Calculated properties

We ran DFT-r2SCAN on Fe₂CoPd [P4/mmm] (remark: doubtful: it relaxed to a cell whose proportions differ from the given one's by over 8%) and found that its density of states within about 0.2 eV of the Fermi level is 0.798 states/eV per atom, its mean Fermi velocity is 3.566 10⁵ m/s, its spin polarisation near the Fermi level is -68.18 % and its largest spin moment on one atom is 3.162 μB.
When TaWS₂Te₂ [Cm] (+1% strain applied along the [010] axis) is calculated with optB88-vdW, the density of states within about 0.2 eV of the Fermi level is 0.620 states/eV per atom.
In experiments on Ni (Fm-3m), the ordered moment is 0.6 μB (for Ni, reduced to saturation at 0 K). When Ni [Fm-3m] is calculated with DFT (LDA), the density of states within about 0.2 eV of the Fermi level is 1.791 states/eV per atom, the mean Fermi velocity is 2.696 10⁵ m/s, the spin polarisation near the Fermi level is -79.49 % and the largest spin moment on one atom is 0.616 μB.
We ran LAK on HfTi₂ZrSi₄ [Pmmm] (at the lattice parameters of HfTi₂VSi₄) and found that its density of states within about 0.2 eV of the Fermi level is 0.470 states/eV per atom.
We ran DFT (LDA) on Fe₅Co₄Pd [P4/mmm] ((001)-plane biaxial strain: +1%, cell clamped out of plane) and found that its density of states within about 0.2 eV of the Fermi level is 0.810 states/eV per atom, its spin polarisation near the Fermi level is -65.62 % and its largest spin moment on one atom is 2.820 μB.
We ran rev-vdW-DF2 on TiMoSe₄ [P-3m1] and found that its density of states within about 0.2 eV of the Fermi level is 0.374 states/eV per atom, its Drude plasma energy (mean over directions) is 2.568 eV, its Drude plasma energy (in the basal plane) is 3.134 eV, its Drude plasma energy (along c) is 0.391 eV, its resistivity times mean free path, ρλ (mean over directions) is 32.44 10⁻¹⁶ Ω m² and its resistivity times mean free path, ρλ (in the basal plane) is 22.02 10⁻¹⁶ Ω m².
When WV₃Si₂Ge₂ [Pm] is calculated with DFT-r2SCAN, the density of states within about 0.2 eV of the Fermi level is 0.594 states/eV per atom.
We ran DFT-PBE on CaAu₂ZrSe₄ [Imm2] (at the lattice parameters of SrAu₂ZrSe₄) and found that its density of states within about 0.2 eV of the Fermi level is 0.146 states/eV per atom.
We ran DFT-r2SCAN on TaNbIr₂ [P4/mmm] ((001)-plane biaxial strain: -1.6%) and found that its density of states within about 0.2 eV of the Fermi level is 0.763 states/eV per atom, its energy relative to the unstrained cell is 11.93 meV/atom and its mean in-plane stress, positive in tension is -7.254 GPa.
When TaMoSe3Te [P3m1] (-1.5% uniaxial strain along [1-100]) is calculated with r2SCAN+rVV10, the density of states within about 0.2 eV of the Fermi level is 0.550 states/eV per atom.
We ran WC on AuBe5-type ZrNi₅ [F-43m] and found that its density of states within about 0.2 eV of the Fermi level is 1.198 states/eV per atom, its spin polarisation near the Fermi level is -20.38 % and its largest spin moment on one atom is 0.228 μB.
Experimentally, unstrained CoFe (Pm-3m) has an ordered moment of 2.9 μB (for Fe). When B2 CoFe [Pm-3m] (-2% uniaxial strain along [110]) is calculated with WC, the density of states within about 0.2 eV of the Fermi level is 0.729 states/eV per atom, the mean Fermi velocity is 3.432 10⁵ m/s, the spin polarisation near the Fermi level is -60.66 % and the largest spin moment on one atom is 2.777 μB.
We ran RPBE on SrPbRu₂O₆ [I-42m] and found that its density of states within about 0.2 eV of the Fermi level is 0.476 states/eV per atom, its spin polarisation near the Fermi level is -35.22 % and its largest spin moment on one atom is 1.261 μB.
Measurements on NiFe (alloy, Fm-3m) find an ordered moment of 2.6 μB (for Fe, neutron diffuse scattering). When tetrataenite (NiFe) is calculated with DFT-PBE, the density of states within about 0.2 eV of the Fermi level is 0.638 states/eV per atom, the mean Fermi velocity is 4.685 10⁵ m/s, the spin polarisation near the Fermi level is -44.28 % and the largest spin moment on one atom is 2.633 μB.
We ran DFT-PBEsol on IrNiSi₂ [Pmn2₁] and found that its density of states within about 0.2 eV of the Fermi level is 0.174 states/eV per atom.
When Bi₂TiAlO₆ [P4/mmm] (at the lattice parameters of Gd₂TiAlO₆) is calculated with DFT-PBEsol, the density of states within about 0.2 eV of the Fermi level is 0.320 states/eV per atom.
We ran PBE+rVV10L on WVS₂Se₂ [P3m1] ((0001)-plane biaxial strain: -2%) and found that its density of states within about 0.2 eV of the Fermi level is 0.262 states/eV per atom, its spin polarisation near the Fermi level is -25.47 % and its largest spin moment on one atom is 0.722 μB.
We ran r2SCAN+SOC on Li₂AgBi [F-43m] (remark: doubtful) and found that its density of states within about 0.2 eV of the Fermi level is 0.050 states/eV per atom.
We ran DFT-PBEsol on Ti₂V₂Si₃Ge [Pmm2] (under uniaxial strain of +3% in the [001] direction, other dimensions fixed) and found that its density of states within about 0.2 eV of the Fermi level is 0.689 states/eV per atom, its energy relative to the unstrained cell is 10.13 meV/atom and its uniaxial stress, positive in tension is 7.433 GPa.
When Pt₆Ge₂Si [P-6] ((11-20)-plane biaxial strain: -2.4%, cell clamped out of plane) is calculated with DFT-r2SCAN, the density of states within about 0.2 eV of the Fermi level is 0.180 states/eV per atom and the mean in-plane stress, positive in tension is -11.61 GPa.
We ran PBE+D3(BJ) on 1T-TaS₂ [P-3m1] (-0.5% strain applied along the [1-100] axis) and found that its density of states within about 0.2 eV of the Fermi level is 0.461 states/eV per atom, its mean Fermi velocity is 5.637 10⁵ m/s, its energy relative to the unstrained cell is 0.224 meV/atom and its uniaxial stress, positive in tension is -0.875 GPa.
We ran PBE+D3 on Ag₂SeTe [R-3m] and found that its density of states within about 0.2 eV of the Fermi level is 0.495 states/eV per atom and its mean Fermi velocity is 7.683 10⁵ m/s.
When PbSiCSn [R3m] is calculated with r2SCAN+rVV10, the density of states within about 0.2 eV of the Fermi level is 0.286 states/eV per atom.
We ran DFT-PBE on CaCu5-type YNi₅ ((0001)-plane biaxial strain: +2%) and found that its density of states within about 0.2 eV of the Fermi level is 1.016 states/eV per atom, its spin polarisation near the Fermi level is -27.57 % and its largest spin moment on one atom is 0.349 μB.
We ran DFT-r2SCAN on TiSi [Cmmm] (+1% biaxial strain in the (010) plane) and found that its density of states within about 0.2 eV of the Fermi level is 0.506 states/eV per atom, its mean Fermi velocity is 4.739 10⁵ m/s, its energy relative to the unstrained cell is 1.523 meV/atom and its mean in-plane stress, positive in tension is 1.923 GPa.
We ran DFT-PBE on Hf₂InC MAX phase (+1.2% strain applied along the [1-100] axis) and found that its density of states within about 0.2 eV of the Fermi level is 0.248 states/eV per atom, its energy relative to the unstrained cell is 2.010 meV/atom and its uniaxial stress, positive in tension is 2.949 GPa.
We ran WC on CoRuAl₂ [P4/mmm] (-1.5% strain applied along the [001] axis) and found that its density of states within about 0.2 eV of the Fermi level is 0.582 states/eV per atom and its mean Fermi velocity is 3.771 10⁵ m/s.
We ran DFT-PBEsol on PtNiCu₆ [P4/mmm] ((001)-plane biaxial strain: +1.5%) and found that its density of states within about 0.2 eV of the Fermi level is 0.480 states/eV per atom, its energy relative to the unstrained cell is 0.605 meV/atom and its mean in-plane stress, positive in tension is 1.220 GPa.
When TiIn [P4/mmm] is calculated with LAK, the density of states within about 0.2 eV of the Fermi level is 0.645 states/eV per atom and the mean Fermi velocity is 4.436 10⁵ m/s.
We ran DFT (LDA) on rock-salt YBi [Fm-3m] and found that its density of states within about 0.2 eV of the Fermi level is 0.152 states/eV per atom and its mean Fermi velocity is 7.371 10⁵ m/s.
When PbSiGe2 [P3m1] (-0.8% uniaxial strain along [1-100]) is calculated with DFT-PBEsol (remark: doubtful: the k-mesh, or the interpolation on it, may be too coarse), the density of states within about 0.2 eV of the Fermi level is 0.143 states/eV per atom.
When CoNiSi₂ [Pmn2₁] (under +2.25% shear between [001] and [010]) is calculated with r2SCAN+rVV10, the density of states within about 0.2 eV of the Fermi level is 0.301 states/eV per atom.